Calculated properties

compound, symmetry, case, functional, remark, result, observed
Ti2Te3S, -, "sheet, -3% biaxial strain in its plane", GGA-PBE, -, DOS near EF (about ±0.2 eV) 0.712 states/eV per atom, -
TiTaNbN3, #44, +1% uniaxial strain parallel to [010], GGA-PBE, -, DOS near EF (about ±0.2 eV) 0.429 states/eV per atom; energy relative to the unstrained structure 1.773 meV/atom; tension-positive uniaxial stress 5.932 GPa, -
Pd2Ni5, #12, magnetic ordering: ferromagnetic, AM05, -, DOS near EF (about ±0.2 eV) 1.672 states/eV per atom; spin polarisation of the electronic states near the Fermi level -80.03 %; max. atomic spin moment ms 0.708 μ_B, -
ZrTe2, P-3m1, at 2 GPa, r2SCAN+rVV10, -, DOS near EF (about ±0.2 eV) 0.244 states/eV per atom; Fermi-surface average of vF 4.658 10⁵ m/s, -
rock-salt HfN, Fm-3m, -, r²SCAN, -, DOS near EF (about ±0.2 eV) 0.293 states/eV per atom; Fermi-surface average of vF 11.21 10⁵ m/s; arithmetic mean of the Voigt and Reuss shear moduli 170.8 GPa; VRH Young's modulus 428.9 GPa; second-order elastic constant C11 630.3 GPa; second-order elastic constant C12 122.8 GPa, "shear modulus = 202 GPa (cubic), Young's modulus = 420 GPa (ceramic, 298 K, 5% porosity), C11 = 679 GPa (295 K, neutron scattering), C12 = 119 GPa (rock salt)"
Ti2Ta2NbNi5, P4/mmm, -, GGA-PBEsol, -, DOS near EF (about ±0.2 eV) 1.030 states/eV per atom, -
SnPb, #225, -, GGA-PBEsol, -, DOS near EF (about ±0.2 eV) 0.584 states/eV per atom, -
Co2NiSi6, I4/mmm, +0.8% biaxial strain in the (110) plane, GGA-PBE, -, DOS near EF (about ±0.2 eV) 0.260 states/eV per atom; energy relative to the unstrained structure 1.032 meV/atom; average in-plane stress (tensile positive) 1.631 GPa, -
Cu3CSe, Pmmm, -, r2SCAN+rVV10, -, DOS near EF (about ±0.2 eV) 0.742 states/eV per atom, -
PtNiGeSi, P4mm, -, rSCAN, -, DOS near EF (about ±0.2 eV) 0.247 states/eV per atom; Fermi-surface average of vF 6.436 10⁵ m/s, -
Mn2Ir4HgGe, #166, +3% isotropic strain within the (0001) plane, GGA-PBEsol, -, DOS near EF (about ±0.2 eV) 0.627 states/eV per atom; spin polarisation of the electronic states near the Fermi level 84.88 %; max. atomic spin moment ms 3.509 μ_B, -
B2 TiAl, #221, -, LDA, -, DOS near EF (about ±0.2 eV) 1.144 states/eV per atom; Fermi-surface average of vF 2.780 10⁵ m/s; total energy with respect to the CuPt structure type -84.21 meV/atom, -
Ge5SiC2, #160, +2% isotropic strain within the (0001) plane, r²SCAN, -, DOS near EF (about ±0.2 eV) 0.065 states/eV per atom, -
NbWSe4, -, free-standing 2D crystal, r²SCAN, -, DOS near EF (about ±0.2 eV) 0.513 states/eV per atom, -
NbFeN2, #115, -, LDA, doubtful, DOS near EF (about ±0.2 eV) 0.837 states/eV per atom; Fermi-surface average of vF 2.552 10⁵ m/s, -
GeSiCSn, #25, -, revTPSS, -, DOS near EF (about ±0.2 eV) 0.278 states/eV per atom, -
Ru2IrNi, #25, +1.5% uniaxial strain parallel to [100], GGA-PBEsol, -, DOS near EF (about ±0.2 eV) 1.158 states/eV per atom; Fermi-surface average of vF 3.154 10⁵ m/s; energy relative to the unstrained structure 3.459 meV/atom; tension-positive uniaxial stress 5.742 GPa, -
rock-salt VC, #225, +2% isotropic strain within the (001) plane, GGA-PBEsol, -, DOS near EF (about ±0.2 eV) 0.570 states/eV per atom; Fermi-surface average of vF 4.648 10⁵ m/s; energy relative to the unstrained structure 15.65 meV/atom; average in-plane stress (tensile positive) 13.96 GPa, -
RuNbSe4, #187, -, r²SCAN, -, DOS near EF (about ±0.2 eV) 0.779 states/eV per atom, -
AgIn, C2/m, "-3.6% biaxial strain in the (001) plane, other dimensions held", SCAN, -, DOS near EF (about ±0.2 eV) 0.284 states/eV per atom; Fermi-surface average of vF 12.71 10⁵ m/s, -
tetragonal perovskite SrRuO3, #140, +2% uniaxial strain parallel to [110], GGA-PBE, -, DOS near EF (about ±0.2 eV) 0.466 states/eV per atom; spin polarisation of the electronic states near the Fermi level -34.02 %; max. atomic spin moment ms 1.299 μ_B; energy relative to the unstrained structure 3.315 meV/atom; tension-positive uniaxial stress 4.296 GPa, "unstrained SrRuO3 (perovskite, Pnma): ordered moment = 1.4 μB (for Ru, neutron diffraction)"
PtCuGa, #216, -, GGA-PBE, -, DOS near EF (about ±0.2 eV) 0.436 states/eV per atom; Fermi-surface average of vF 8.763 10⁵ m/s, -
In3AuSn, #8, -, GGA-PBE, -, DOS near EF (about ±0.2 eV) 0.441 states/eV per atom, -
MAX-phase Nb2CGe, -, -, r2SCAN+SOC, -, DOS near EF (about ±0.2 eV) 0.333 states/eV per atom, -